Calculated properties

crystal & space group & system & theory & remark & result & experiment \\
\hline
Y4ZnAl3 & P4/mmm, #123 & Hf_Y center (next to 4 Al and 4 Zn), Hf doping level: 25% & PBEsol & - & density of states within about 0.4 eV of the Fermi level 0.547 states/eV per atom & - \\
LaInO3 & Imma, #74 & - & SevenNet-l3i5 (machine-learned potential) & - & volume 14.6 Å³/atom & LaInO3 (Pnma): volume 13.97 Å³/atom (295 K, diffraction) \\
FeCo5 & P-62m, #189 & (10-10)-oriented surface, slab thickness = 3.7 Å & PBEsol & - & net moment 1.98 μB/atom & - \\
HfTa2MoC4 & C2/m, #12 & (0 1 0)-oriented surface, slab thickness = 4.7 Å & PET-OMAD-S (machine-learned potential) & - & surface energy 3.39 J/m2 & - \\
MgZrNb2O8 & P2, #3 & Lu_Zr center, 1 of 4 replaced & Hartree-Fock & doubtful: the cell isn't fully relaxed & net spin moment of the cell 1 μB; largest spin moment on one atom 0.580 μB & - \\
Al7P2As3Sb2 & R3m, #160 & C_P center (site 2 of 2), 1 of 8 replaced & LDA & doubtful & net spin moment of the cell 0.000 μB; largest spin moment on one atom 0.000 μB & - \\
BaHfS3 & R-3c, #167 & - & r2SCAN+SOC & doubtful: it includes the strain energy of another functional's geometry & energy of formation -2.16 eV/atom & - \\
Ca3Ag2Zn & Cmmm, #65 & (1 0 0)-oriented surface, slab thickness = 5.1 Å & r2SCAN & - & density of states within about 0.2 eV of the Fermi level 0.843 states/eV per atom & - \\